When wurtzite cadmium(II) sulfide in P6₃mc, hexagonal (-0.75% uniaxial strain along [1-100]) is calculated with HISS+SOC, the calculated band-gap energy is 2.67 eV. Experiment gives unstrained CdS (wurtzite, P63mc) a band gap of 2.41 eV (300 K).
When AlGaCdSSe₃ in P1, triclinic (-2% biaxial strain in the (001) plane) is calculated with DFT-HSE06, the calculated band-gap energy is 3.01 eV.
We ran r2SCAN+D3(BJ) on BClBrI in P2₁/m, monoclinic and found that its calculated band-gap energy is 3.63 eV.
When monoclinic manganese metavanadate is calculated with DFT (LDA), the calculated band-gap energy is 0.17 eV. Measurements on it find a band gap of 1.31 eV (powder, diffuse reflectance).
When intermetallic TiAuIn₂ in P4/mmm, tetragonal (-3.6% uniaxial strain along [001]) is calculated with PBEsol+DMFT, the calculated band-gap energy is 0.00 eV.
We ran DFT-PBEsol on LaNiO₄ (lanthanum nickel oxide) in P1̄, triclinic (+2% uniaxial strain along [001], other dimensions held) and found that its calculated band-gap energy is 0.00 eV.
When InGaTe₂ (indium gallium telluride) in P4/mmm, tetragonal (at 3 GPa) is calculated with DFT-HSE06, the calculated band-gap energy is 0.00 eV.
When MnAlTe in F-43m is calculated with PBEsol+DMFT (remark: not the ground state), the calculated band-gap energy is 0.00 eV.
We ran HSE12s on Mg3Zn2Te5 in I-4m2 (+2.25% uniaxial strain along [001], other dimensions held) and found that its calculated band-gap energy is 2.57 eV.
We ran DFT-PBEsol on InCdTlI₃Br₃ in P1, triclinic and found that its calculated band-gap energy is 1.71 eV.
When CdHgZn₂Te₄ (cadmium mercury zinc telluride) in P4̄2m, tetragonal is calculated with r2SCAN+D3(BJ)+SOC, the calculated band-gap energy is 0.66 eV.
When BaNiO₃ (barium nickelate) in P6₃mc, hexagonal (+3% uniaxial strain along [11-20], other dimensions held) is calculated with optB88-vdW (remark: doubtful), the calculated band-gap energy is 1.05 eV.
When In₂SeS in P2/m, monoclinic is calculated with DFT-HSE06, the calculated band-gap energy is 2.07 eV.
We ran TM on intermetallic MoRuNi₂ in I4/mmm, tetragonal and found that its calculated band-gap energy is 0.00 eV.
We ran DFT-HSE06 on Na3VH6 in R-3 (on the lattice of Na3CrH6) (remark: doubtful: the run may have ended in a false, metastable or unconverged electronic or spin state) and found that its calculated band-gap energy is 0.00 eV.
We ran r2SCAN+SOC on Y₃RhGa₃Si₂ (yttrium rhodium gallium silicide) in P6̄2m, hexagonal and found that its calculated band-gap energy is 0.00 eV.
We ran DFT-PBEsol on SrHgCu₂As₂ (strontium mercury copper arsenide) in P3̄m1, trigonal and found that its calculated band-gap energy is 0.00 eV.
When SnSi₇ (tin silicide) in P4̄m2, tetragonal (+1% biaxial strain in the (001) plane, other dimensions held) is calculated with DFT-HSE06, the calculated band-gap energy is 0.87 eV.
When YCoF₆ (yttrium cobalt fluoride) in R3̄, rhombohedral is calculated with DFT (LDA), the calculated band-gap energy is 0.00 eV.
We ran HSE12s on Hf₃TeSe₅ in P31m, trigonal and found that its calculated band-gap energy is 0.93 eV.
When Al₄BP₅ in I4̄m2, tetragonal is calculated with DFT (LDA), the calculated band-gap energy is 0.90 eV.
When HfTaNbC2 in Imm2 (-1% biaxial strain in the (001) plane) is calculated with DFT (LDA), the calculated band-gap energy is 0.00 eV.
When Y2ScInN4 in Cmmm (-2% uniaxial strain along [010]) is calculated with DFT-HSE06, the calculated band-gap energy is 1.84 eV.
When In₃AlN₂PAs in P1, triclinic (-3% uniaxial strain along [001]) is calculated with M08-SO, the calculated band-gap energy is 2.88 eV.